Simulation summary

LDA predicts that GaAl3P2Bi2 (space group R3m) has a cell volume per atom of 25.0 A^3/atom.

PET-OMat-S (machine-learned potential) predicts that CdCu$_2$Se$_3$SiTe (space group Cm) has a lowest optical-branch frequency at the BZ center (negative for an imaginary mode) of 40.36 1/cm.

HSE06 predicts that Mg3NSb (space group Pm-3m) (on the lattice of Mg3NBi) has a theoretical energy gap of 1.32 eV. When Mg3NSb (Pm-3m) is measured, the smallest direct gap is 1.3 eV (film, 295 K, optical absorption onset).

PET-OMat-S (machine-learned potential) gives C$_4$MoTaV$_2$ (space group R3m) a VRH shear modulus G of 174.1 GPa, a Young's modulus (Voigt–Reuss–Hill average) of 433.7 GPa, an elastic constant C$_{11}$ of 508.4 GPa, an elastic constant C$_{12}$ of 156.4 GPa, an elastic constant C$_{13}$ of 185.6 GPa and an elastic constant C$_{33}$ of 487.5 GPa.

AM05 predicts that Sc3Cu2Zn (space group P4/mmm) has a mean density of states in a window of roughly ±0.2 eV centred on E$_F$ of 0.777 states/eV per atom.

LDA predicts that Cr$_3$MoNb$_2$ (space group R$\bar{3}$m) (biaxial ε$_∥$ = +0.5%, (0001) plane) has a mean density of states in a window of roughly ±0.2 eV centred on E$_F$ of 1.264 states/eV per atom.

LDA gives gold monosulfide (space group C2/m) (biaxial ε$_∥$ = -0.75%, (100) plane) (remark: doubtful: it relaxed to a cell whose proportions differ from the given one's by over 8%) a cell volume per atom of 19.1 A^3/atom.

PET-MAD-S 1.6 (machine-learned potential) predicts that AgInO$_4$Zn$_2$ (space group I$\bar{4}$2m) (-3% [110] uniaxial strain, lateral dimensions fixed) has a lowest optical-branch frequency at the BZ center (negative for an imaginary mode) of 43.78 1/cm.